DFT results

- Sc2VAlO6 (scandium vanadium aluminum oxide) in R3: optPBE-vdW calculated widest gap near the Fermi level 2.553 eV, calculated gap between filled and empty levels 0.113 eV
- NaHClBr in Cm: LDA calculated widest gap near the Fermi level 4.306 eV, calculated gap between filled and empty levels 4.306 eV
- wurtzite-stannite Cu2CdSiS4, Cd-site Ca (CaCd), 1 out of 4: r²SCAN calculated widest gap near the Fermi level 1.553 eV, calculated gap between filled and empty levels 1.553 eV; vs measured: undoped Cu2CdSiS4 (wurtz-stannite, Pmn21): band gap = 2.45 eV (300 K, indirect)
- Ba5Cr5O14 (barium chromium oxide) in P-3m1, O-site F (FO) (2-fold site), 1 out of 14: PBEsol0 (remark: not the ground state) calculated widest gap near the Fermi level 2.846 eV, calculated gap between filled and empty levels 2.846 eV, net spin moment of the cell 13 μB, largest spin moment on one atom 2.555 μB
- orthorhombic AgCNS in Pnnm, Ag-site Se (SeAg), 1 out of 8: DD-RSH-CAM calculated widest gap near the Fermi level 2.767 eV, calculated gap between filled and empty levels 1.802 eV, net spin moment of the cell 1 μB; vs measured: AgCNS (C2/c): band gap = 3.4 eV (powder, nanostructure, diffuse reflectance)
- Ga4As3Sb in I-42m, neutral Ga-on-As antisite (site 1 of 2), 40-atom cell: HSE06 calculated widest gap near the Fermi level 0.615 eV, calculated gap between filled and empty levels 0.000 eV; vs measured: GaAs0.75Sb0.25 (alloy, F-43m): band gap = 1.08 eV (film, 300 K, photoemission)
- HfTiS4, Ta substituting for Hf in a sheet, 1 in 6: r²SCAN calculated widest gap near the Fermi level 0.738 eV, calculated gap between filled and empty levels 0.000 eV
- RbNbOBr4 in C2, potassium atom occupying a rubidium lattice site, 1/4 substitution: HISS calculated widest gap near the Fermi level 3.329 eV, calculated gap between filled and empty levels 3.329 eV
- Rb2NaAsF6 in Fm-3m, Na-site Cd (CdNa), 1 out of 4: HSE06 calculated widest gap near the Fermi level 3.777 eV, calculated gap between filled and empty levels 0.000 eV
- Mg2ZrO4 (magnesium zirconium oxide) in I41/amd, O-site F (FO), 1 out of 16: LDA calculated widest gap near the Fermi level 3.377 eV, calculated gap between filled and empty levels 0.104 eV
- Zn4P6N12O in I-43m, P-site Ge (GeP), 1 out of 12: HSE06 calculated widest gap near the Fermi level 4.061 eV, calculated gap between filled and empty levels 0.000 eV, net spin moment of the cell 1 μB, largest spin moment on one atom 0.099 μB
- caesium iodate (CsIO3) in Pmn21, O-site S (SO) (5-fold site), 1 out of 18: B1WC calculated widest gap near the Fermi level 4.182 eV, calculated gap between filled and empty levels 4.182 eV; vs measured: undoped CsIO3 (R3m): band gap = 4.2 eV (powder)
- La2W2O9 (lanthanum tungsten oxide) in P-1: HISS calculated widest gap near the Fermi level 5.379 eV, calculated gap between filled and empty levels 5.379 eV
- Ga5AlAs3Sb3 in Cm: r²SCAN calculated widest gap near the Fermi level 0.653 eV, calculated gap between filled and empty levels 0.653 eV
- MgZnGa4O8 (magnesium zinc gallium oxide) in C2/m: r²SCAN calculated widest gap near the Fermi level 2.383 eV, calculated gap between filled and empty levels 2.383 eV; vs measured: Zn0.5Mg0.5Ga2O4 (alloy, spinel, Fd-3m): optical gap = 4.75 eV (single crystal, 298 K, direct, from α² extrapolation, optical absorption)
- dibarium germanate (Ba2GeO4) in P21/m: DD-r²SCANH calculated widest gap near the Fermi level 7.151 eV, calculated gap between filled and empty levels 7.151 eV
- SrLa2SnO6 (strontium lanthanum tin oxide) in P21/c, Sn-site In (InSn), 1 out of 4: HSE06 (remark: doubtful: a hybrid seldom loses a moment, so this one has probably kept a false state from its start) calculated widest gap near the Fermi level 3.087 eV, calculated gap between filled and empty levels 0.000 eV, net spin moment of the cell 0.000 μB, largest spin moment on one atom 0.193 μB
- Sn3O4 in P21/c, As substituting for O (site 1 of 2), 1 in 16: HSE06+D3(BJ) (remark: doubtful: the moment doesn't fit the electron count, so bands are partly filled on this k-mesh) calculated widest gap near the Fermi level 1.038 eV, calculated gap between filled and empty levels 0.000 eV, net spin moment of the cell 0.750 μB, largest spin moment on one atom 0.124 μB; vs measured: Sn3O4 (P21/c): band gap = 2.46 eV (powder, nanostructure, UV-vis diffuse reflectance)
- alpha-germanium(II) selenide, Ge-site Mn (MnGe), 1 out of 16: DD-PBE0 calculated widest gap near the Fermi level 1.173 eV, calculated gap between filled and empty levels 1.173 eV, net spin moment of the cell 5 μB, largest spin moment on one atom 4.360 μB; vs measured: undoped GeSe (Pnma): band gap = 1.2 eV (optical)
- RbAgZnS2 in Cmme, neutral Zn vacancy, 40-atom cell: GGA-PBEsol (remark: doubtful: the moment doesn't fit the electron count, so bands are partly filled on this k-mesh) calculated widest gap near the Fermi level 1.981 eV, calculated gap between filled and empty levels 0.000 eV; vs measured: undoped RbAgZnS2 (alloy, I4/mmm): band gap = 2.05 eV (UV-vis diffuse reflectance)
- AuInCr4S8 (gold indium chromium sulfide) in F-43m, neutral In on the Cr site (InCr), 28 atoms/cell: r²SCAN calculated widest gap near the Fermi level 0.324 eV, calculated gap between filled and empty levels 0.324 eV
- MgFe2O4 in P2/m, Mn substituting for Fe, 1 in 8: HSE06 calculated widest gap near the Fermi level 2.207 eV, calculated gap between filled and empty levels 2.207 eV, net spin moment of the cell 1 μB, largest spin moment on one atom 3.988 μB
- ScGaN2 (scandium gallium nitride) in R-3m, neutral Ga vacancy (VGa), 28 atoms/cell: BEEF-vdW calculated widest gap near the Fermi level 1.716 eV, calculated gap between filled and empty levels 0.000 eV
- Cs4Cl3Br in I4/mmm, neutral Cl vacancy (VCl) (site 1 of 2), 32 atoms/cell: HSE06 calculated widest gap near the Fermi level 4.507 eV, calculated gap between filled and empty levels 0.470 eV, net spin moment of the cell 1 μB, largest spin moment on one atom 0.012 μB
- Mg3HfTi2N6 (magnesium hafnium titanium nitride) in C2/m, neutral Mg vacancy (VMg) (site 1 of 2), 48 atoms/cell: HSE06 calculated widest gap near the Fermi level 1.702 eV, calculated gap between filled and empty levels 0.000 eV
- Hf2SnSe6, neutral Hf-on-Sn antisite in a sheet, 36-atom cell: HSE06 calculated widest gap near the Fermi level 0.957 eV, calculated gap between filled and empty levels 0.957 eV
- rhombohedral BiAlO3 in R3c, Al-site Se (SeAl), 1 out of 8: r²SCAN calculated widest gap near the Fermi level 2.658 eV, calculated gap between filled and empty levels 0.000 eV
- CsLaPbF6 (cesium lanthanum lead fluoride) in P3, neutral La self-interstitial (La_i), 27 atoms/cell: GGA-PBEsol calculated widest gap near the Fermi level 2.680 eV
- Mg2Ge2PAs3 in C2, As-site Te (TeAs) (site 1 of 2), 1 out of 12: SG4 calculated widest gap near the Fermi level 0.705 eV, calculated gap between filled and empty levels 0.000 eV
- Mg2Cd3Se3Te2 in Cm, neutral Te on the Se site (TeSe) (site 3 of 3), 30 atoms/cell: vdW-DF-C09 calculated widest gap near the Fermi level 0.542 eV, calculated gap between filled and empty levels 0.542 eV
- tsumoite (bismuth monotelluride), Bi-site Y (YBi) (site 3 of 3), 1 out of 18: CAM-B3LYP (remark: doubtful) calculated widest gap near the Fermi level 2.070 eV, calculated gap between filled and empty levels 2.070 eV
- InGa6As7 in R3: TPSS calculated widest gap near the Fermi level 0.438 eV, calculated gap between filled and empty levels 0.438 eV